Within vdW-DF, the (010) surface of GaAl3S6 (Cm) (3.6 Å film) is found to have a CBM depth below vacuum of 3.8 eV. The (001) facet of ZrGeO4 (I41/a, tetragonal) (thickness t = 10.5 Å) was studied in HSE06@PBE, where its calculated minimum direct energy gap equals 5.976 eV. In the lab, GeS (Pnma) shows an electron affinity of 4.11 eV (photoemission ionisation energy minus band gap). A sheet of orthorhombic GeS (Pnma, orthorhombic) (layer number N = 1) was studied in rev-vdW-DF2, where its CBM depth below vacuum equals 3.5 eV. Within HSE06@PBE, a (110) film of LiI (about 11 Å thick, with Br for the outermost I) is found to have a calculated energy band gap of 4.1 eV. Within DFT-PBEsol, AlB3N4 (Cm, monoclinic) is found to have an atomic volume of 7 A^3/atom. Measurements on the (110) surface of ZnTe (F-43m) find an ionisation energy of 5.76 eV ((110) face). Within DFT-HSE06, the (110) facet of ZnTe (thickness t = 4.4 Å) is found to have an IP of 6.0 eV. Within DFT-PBE, the (11-20) facet of MgGeN2 (P3m1, trigonal) (thickness t = 16.0 Å) is found to have a CBM depth below vacuum of 4.0 eV. An indium dopant on a silicon site (InSi) in tetragonal WSi2 (I4/mmm, tetragonal) (1 out of 18) was studied in DFT-PBE (remark: doubtful), where its density of states N(E) averaged over approximately EF ± 0.4 eV equals 0.183 states/eV per atom.